First-principles data

HgCd2S3 in Fdd2 by r²SCANh => calculated band gap 1.47 eV
YGe64 in P-43m by r²SCAN => calculated band gap 0.00 eV
GaIn2Cu3Se6 in C2 by HSE => calculated band gap 0.99 eV
CaAl9HfO15(BO3) in P63/m by HSE => calculated band gap 6.72 eV
WMg3N4 in Pmn21 by G0W0 with spin-orbit coupling => calculated band gap 5.18 eV
Nb6Mg3O11 in P-3m1 by r²SCAN+rVV10 => calculated band gap 0.48 eV
InNi4Zr in F-43m by r²SCAN => calculated band gap 0.00 eV
GaCu3Tl2Se4 in C222 by HSE06 with spin-orbit coupling => calculated band gap 0.75 eV
Y2O2Se in P-3m1 by HSE => calculated band gap 3.20 eV
Cr4O9P2 in P21/c by r²SCAN+U => calculated band gap 1.71 eV
orthorhombic PbCaO3 by PBE0 => calculated band gap 2.45 eV
MgAg2SiTe4 in I-42m by an optimally tuned hybrid with spin-orbit coupling => calculated band gap 1.55 eV
Al2MgGeN4 in I-42m by G0W0 with spin-orbit coupling => calculated band gap 5.40 eV
La2Ra2O5 in Cmce by HSE => calculated band gap 4.52 eV
Rb2ZnCl4 in Pnma by r²SCAN => calculated band gap 5.20 eV
Cu2Ba2O3 in C2/m by r²SCANh => calculated band gap 3.13 eV
Li2GeO3 in C2/c by HSE => calculated band gap 6.54 eV [lab value: Li2GeO3 (Cmc21): optical gap 6.0 eV]
LaY3S6 in R-3 by DD-RSH-CAM with spin-orbit coupling => calculated band gap 3.96 eV
calcite-type ZnCO3 by an optimally tuned hybrid with spin-orbit coupling => calculated band gap 7.32 eV
NiIrO4 in Cmmm by r²SCAN+U => calculated band gap 0.00 eV
TiAl4La4SrO15 in Pmma by r²SCAN => calculated band gap 2.65 eV
Cs3Cu3P2 in R-3m by HSE => calculated band gap 1.86 eV
FeC3O3S in P-1 by r²SCAN => calculated band gap 2.77 eV
KAuSn in I4/mmm by r²SCAN => calculated band gap 0.00 eV
Fe2YSiC in Cmcm by r²SCAN => calculated band gap 0.00 eV [lab value: band gap 0 eV (a metal, no gap)]
Sb2S3 in P21/c by HSE06+D3 => calculated band gap 1.96 eV [lab value: Sb2S3 (Pnma): band gap 1.62 eV]
ZnAl2S4 in Fd-3m by DD-r²SCANH with spin-orbit coupling => calculated band gap 3.91 eV [lab value: band gap 3.42 eV (spinel)]
Gd2ICl5 in Amm2 by HSE => calculated band gap 3.35 eV
InBiS2 in R-3m by r²SCAN => calculated band gap 0.00 eV
BeCu2SiTe4 in I-42m by HSE => calculated band gap 0.81 eV
AgPN2 in I-42d by HSE => calculated band gap 3.38 eV
K3GaO3 in C2/m by HSE => calculated band gap 4.26 eV